Simulation summary

We ran DFT (r2SCAN) on NaIrSi (space group P2_13) and found that its volume is 21 A^3/atom.
We ran DFT (r2SCAN) on PtO2 (space group C2/m) and found that its volume is 11 A^3/atom.
When Hg2SO4 (space group C2) is calculated with r²SCAN+rVV10, the volume is 17 A^3/atom. When Hg2SO4 (P2/c) is measured, the volume is 16.59 Å³/atom (295 K, diffraction).
We ran r²SCAN+rVV10 on ordered K0.5Na0.5Cl (space group R-3m) and found that its volume is 26 A^3/atom.
When YNiO3 (space group R-3) is calculated with r²SCAN+U, the volume is 11 A^3/atom.
We ran DFT (r2SCAN) on LaAgTi2O6 (space group R3) and found that its volume is 12 A^3/atom.
When In2AsSeBr (space group Pmn2_1) is calculated with hybrid DFT (HSE06), the volume is 33 A^3/atom.
When KPbLaSe3 (space group Cmcm) is calculated with DFT (r2SCAN), the volume is 31 A^3/atom.
We ran DFT (r2SCAN) on Bi2O3 (space group C2/m) and found that its volume is 16 A^3/atom. When Bi2O3 (P-421c) is measured, the volume is 16.88 Å³/atom (diffraction).
When K2Ge2Si2O7 (space group P-3m1) is calculated with r²SCAN+rVV10, the volume is 14 A^3/atom.
We ran DFT-PBEsol on PbSn (space group P4/mmm) and found that its volume is 28 A^3/atom.
We ran r²SCANh on RhAsS (space group P2_13) and found that its volume is 16 A^3/atom.
When NbZn2Al (space group P4/mmm) is calculated with DFT (r2SCAN), the volume is 15 A^3/atom.
We ran DFT (r2SCAN) on Y3Sc6Tl2PbC3 (space group P4/mmm) and found that its volume is 20 A^3/atom.
We ran DFT-PBE on NaCdAs (space group Pnma) and found that its volume is 23 A^3/atom. Experimentally, NaCdAs (Pnma) has a volume of 22.71 Å³/atom (diffraction).
When NiSi2P3 (space group Cm) (spin-restricted) is calculated with DFT (r2SCAN), the volume is 17 A^3/atom.
We ran DFT-PBE on CaNb2O6 (space group C2/m) and found that its volume is 14 A^3/atom. Measurements on CaNb2O6 (Pbcn) find a volume of 12.41 Å³/atom (diffraction).
We ran DFT (r2SCAN) on NbSe4 (space group C2/c) and found that its volume is 26 A^3/atom.
When Na2CaTiO4 (space group I-42m) is calculated with DFT (r2SCAN), the volume is 15 A^3/atom.
When Na4MgCr3O12 (space group I-4) is calculated with DFT (r2SCAN), the volume is 13 A^3/atom.
When Bi2S3 (space group P-3m1) is calculated with r²SCAN+rVV10, the volume is 27 A^3/atom. Experiment gives Bi2S3 (Pnma) a volume of 25.36 Å³/atom (diffraction).
We ran r²SCAN+rVV10 on BaTa2S4 (space group P222_1) and found that its volume is 22 A^3/atom.
We ran r²SCAN+rVV10 on Na2AlBS4 (space group P2/c) and found that its volume is 19 A^3/atom.
When CaAc2Te3 (space group Immm) is calculated with r²SCAN+rVV10, the volume is 35 A^3/atom.